Computed values

Task: estimate the r²SCAN result for Y2AuAl6Ge4 (R-3m).
Answer: total magnetic moment per atom 0.00 μB per atom

Q: What does band alignment in G0W0 (on r²SCAN's bands) give for a (102) slab of NdZnSbO (P4/nmm) (remark: 4f levels left out)?
A: The G₀W₀ ionisation potential (IP) is 4.38 eV and the G0W0 electron affinity of the most stable surface is 3.46 eV.

Task: estimate the r²SCAN+rVV10 result for a (001) slab of AsSe2 (C2).
Answer: electron affinity at the semilocal level 4.17 eV and ionisation energy I at the semilocal level 4.98 eV

Q: What does r²SCAN give for Co (Fm-3m)?
A: The largest local moment is 1.95 Bohr magnetons, the net magnetization is 1.98 T, the absolute value of the spin polarization at EF is 59 % and the energy advantage of parallel spin alignment over the best alternative arrangement is 265 meV per magnetic atom.
Experiment gives Co (Fm-3m) a saturation magnetisation of 1.759 T (γ). Experiment gives Co (cubic close-packed (fcc), nanocrystalline, Fm-3m) an ordered moment of 1.8 μB (film, 21.6 nm, for Co, 300 K, SQUID magnetometry).

Q: What does r²SCAN+rVV10 give for HfGeTe4 (Cmc2_1)?
A: The heat of formation is -0.53 eV/atom.

Q: What does r²SCAN give for a (112) slab of Fe3Ni4Al (I4/mmm)?
A: The surface formation energy is 2.32 J/m².

Task: estimate the r²SCAN result for Ti2AlGe3 (Amm2).
Answer: average volume per atom 15.8 Å^3/atom

Task: estimate the r²SCAN result for In2SbP (P-4m2).
Answer: formation energy E_f of the most favorable swap defect between two different elements 2.04 eV

Q: What does r²SCAN give for a (301) slab of Cu8Si (I4/mmm) (remark: on (301), C next to Cu, O to Si, at a higher saddle than the lowest, with the bond at 1.23 Å)?
A: The ETS for CO2 dissociation in r2SCAN is 1.08 eV.

Task: estimate the r²SCAN result for SrRh6Si3As (P-6m2).
Answer: ρ_calc 8.69 g/cm^3, decomposition energy (negative if stable) 60 meV per atom, cohesive energy per atom 5.48 eV/atom and electronic DOS g(EF) 0.32 per eV per atom

Q: What does r²SCAN give for the point defect He_i in ScWN3 (R3c)?
A: The He–host binding energy for a single guest atom is -1.43 eV, the effective volume of one added helium atom is 5.9 Å³ and the He-induced change in net cell magnetic moment (one atom added) is 0.00 Bohr magnetons.

Q: What does r²SCAN+rVV10 give for a (102) slab of HgGeSe (P2_1/m)?
A: The surface formation energy is 0.38 J/m².

Task: estimate the r²SCAN result for a (211) slab of ZrTiIr (Imma).
Answer: fluorine adsorption energy calculated with the r²SCAN functional -3.151 eV

Task: estimate the the study of a defect (r²SCAN, against HSE06's band edges) result for the point defect B_Si in X2-Y2SiO5 (C2/c).
Answer: defect formation energy E_f (EF at midgap, most favorable chemical potentials) 0.33 eV

Task: estimate the r²SCAN+rVV10 result for a (110) slab of Sr2F5 (Ibam).
Answer: surface formation energy 0.70 J/m²

Q: What does r²SCAN give for a (210) slab of Co2GaSn (Fm-3m)?
A: The surface formation energy is 1.31 J/m².